## AlGaV₂O₈ in P-1, no. 2
r²SCAN results
volume: 9 Å³ per atom

## NiAs-type vanadium(II) sulfide, at 5 GPa
AM05 results
volume: 12 Å³ per atom
measured: VS (P63/mmc) at ambient pressure: volume = 14.21 Å³/atom (diffraction)

## Pt₁₀NiPd in C2/m, no. 12
r²SCAN results
net magnetic moment: 0.2 μB per atom

## C₂H₆Cd in P2₁/c, no. 14
rVV10 results
volume: 10 Å³ per atom

## C₁₂H₁₆NiO₂S₈ in P-1, no. 2
DD-r2SCANH results
theoretical smallest direct gap: 1.473 eV

## TaPt₆Ga in P4/mmm, no. 123
HSE results
lowest optical phonon at the zone centre (negative if imaginary): 79.51 cm⁻¹

## MnC₁₈N₅H₁₆O₄ in P-1, no. 2
rev-vdW-DF2 results
largest spin moment on one atom: 3.483 μB

## Ti₅ZnSn₂ in I4/mmm, no. 139
r²SCAN results
density of states within about 0.2 eV of the Fermi level: 1.001 states/eV per atom

## Co3AgCu2 in P3m1
GGA-PBEsol results
formation energy: 0.2 eV per atom

## Ba₄Si₂N₄Br₂ICl in P1, no. 1
HSE results
theoretical smallest direct gap: 3.831 eV

## Hf2TiO in Cc, on the lattice of Hf2ZrO
HSE results
density of states within about 0.2 eV of the Fermi level: 0.255 states/eV per atom

## Ta₂W₂Ru in I4/mmm, no. 139
PET-OMat-S (machine-learned potential) results
formation energy: -0.2 eV per atom

## 4H-ZnS in P63mc, -3% uniaxial strain along [1-100]
r²SCAN results
volume: 19 Å³ per atom
measured: unstrained ZnS (4-layer polytype, P63mc): volume = 19.81 Å³/atom (diffraction)

## WZn₁₂ in Im-3, no. 204
HSE12s results
theoretical band gap: 0.0 eV

## Cr₅B₃ in I4/mcm, no. 140, +0.75% biaxial strain in the (001) plane
r2SCAN+rVV10 results
density of states within about 0.4 eV of the Fermi level: 0.768 states/eV per atom

## GaIn3N2Sb2 in Pm
rSCAN results
density of states within about 0.2 eV of the Fermi level: 0.266 states/eV per atom

## Re4S2Te3Se3 in Pm
rVV10 results
volume: 22 Å³ per atom

## ScNbO4 in I41/amd
HSE results
remark: doubtful: it includes the strain energy of another functional's geometry
formation energy: -3.1 eV per atom

## VCoGe in P42/mmc
PET-OMat-S (machine-learned potential) results
volume: 14 Å³ per atom

## Fe5Zn2Si in Cmmm
r²SCAN results
remark: not the ground state; doubtful: it includes the strain energy of another functional's geometry
formation energy: 0.0 eV per atom

## Pt₂AuSn₄ in R-3m, no. 166, +1% biaxial strain in the (0001) plane
r2SCAN-L results
theoretical band gap: 0.0 eV

## InYAl₂N₄ in P3m1, no. 156, +3% biaxial strain in the (0001) plane, other dimensions held
GGA-PBEsol results
lowest optical phonon at the zone centre (negative if imaginary): 62.56 cm⁻¹

## ScGaGe in Cmcm, no. 63
r²SCAN results
volume: 18 Å³ per atom

## C₅H₃ClN₂O₂ in P1, no. 1, at 4 GPa
r2SCAN+D3(BJ) results
theoretical smallest direct gap: 2.727 eV